First-principles data

Q: What does DFT (r2SCAN) give for MoN₃Ta₂ (P-6m2, No. 187) (remark: without LO-TO splitting)?
A: The highest zone-center phonon frequency is 605 cm⁻¹.

Q: What does MEAM (force field) give for gamma AlTi (under biaxial strain of -1.5% in the (001) plane) (remark: without LO-TO splitting)?
A: The highest zone-center phonon frequency is 397 cm⁻¹.

Q: What does PET-MAD-S 1.6+D3(BJ) (machine-learned potential) give for Al2NP (R3m) (remark: without LO-TO splitting)?
A: The highest zone-center phonon frequency is 683 cm⁻¹.

Q: What does DFT (PBEsol) give for ordered Cd₀.₅Hg₀.₅S (P3m1, No. 156) (2 GPa) (remark: without LO-TO splitting)?
A: The highest zone-center phonon frequency is 305 cm⁻¹.

Q: What does DFT (PBEsol) give for AlB2-type B₂V (+0.75% uniaxial deformation along [11-20]) (remark: without LO-TO splitting)?
A: The highest zone-center phonon frequency is 940 cm⁻¹.

Task: estimate the DFT (r2SCAN) result for CuRh (P-3m1, No. 164) (fixed RuRh cell) (remark: without LO-TO splitting).
Answer: highest zone-center phonon frequency 220 cm⁻¹

Q: What does DFT (PBEsol) give for B3 BeS (9 GPa) (remark: without LO-TO splitting)?
A: The highest zone-center phonon frequency is 645 cm⁻¹.

Q: What does PET-MAD-S 1.6 (machine-learned potential) give for Ba₂ClCuO₂ (R-3m, No. 166) (uniaxial strain ∥ [0001]: +1.5%, transverse dimensions constant) (remark: without LO-TO splitting)?
A: The highest zone-center phonon frequency is 644 cm⁻¹.

Task: estimate the DFT (PBEsol) result for α-B₂Mo (remark: without LO-TO splitting).
Answer: highest zone-center phonon frequency 866 cm⁻¹

Q: What does GFN1-xTB (tight binding) give for NbTi3N4 (Cmmm) (remark: without LO-TO splitting)?
A: The highest zone-center phonon frequency is 511 cm⁻¹.

In the lab, La2O3 (P-3m1) at ambient pressure shows a highest zone-centre phonon of 408 cm⁻¹ (single crystal, Raman spectroscopy).
Task: estimate the DFT (PBEsol) result for A-type La₂O₃ (10 GPa) (remark: without LO-TO splitting).
Answer: highest zone-center phonon frequency 466 cm⁻¹

Task: estimate the spline MEAM (force field) result for alpha-Ti (P63/mmc) (-1.2% biaxial strain in the (0001) plane) (remark: without LO-TO splitting).
Answer: highest zone-center phonon frequency 217 cm⁻¹